First-principles data

crystal & space group & case & method & remark & result & experimental value \\
\hline
Ge9Sn & R3m & - & LDA & - & mean atomic volume 23.4 Å³/atom & - \\
ordered GaTe0.25Se0.25S0.5 & No. 156 & (0001) plane strained biaxially by -3% & PBE+D3(BJ) & - & lattice constant a 3.662 Å; unit-cell parameter c 16.09 Å; volumetric mass density 4.883 g/cm³; mean nearest-neighbour distance 2.426 Å; shortest center-to-vertex distance in the Te coordination polyhedron 2.581 Å; maximum first-shell Te–neighbour separation r_max 2.581 Å & - \\
ordered In0.5GaAl0.5S3 & No. 146 & - & WC & - & calculated energy gap 1.12 eV & - \\
WZ gallium monoarsenide & - & (10-10) plane strained biaxially by +2% & MACE-MPA-0 (machine-learned potential) & - & total energy per atom referenced to zero strain 7.056 meV per atom; average in-plane normal stress (+ tensile, − compressive) 2.300 GPa & - \\
α-quartz-type carbon dioxide & - & under 9 GPa & PBEsol & - & mean atomic volume 6.9 Å³/atom & CO2 (Pa-3) at ambient pressure: volume 14.82 Å³/atom (150 K, diffraction) \\
ordered Hf0.5Ti0.5SiO4 & No. 47 & - & r2SCANh & - & calculated energy gap 2.86 eV & - \\
ClPZn2 & - & two-dimensional (2D) nanosheet & PBEsol+D3(BJ) & doubtful & VBM depth below vacuum 3.85 eV & - \\
2H-niobium(IV) telluride & - & - & r2SCAN+D3(BJ) & - & C33 51.55 GPa; C44 9.77 GPa; ν_VRH 0.264 & - \\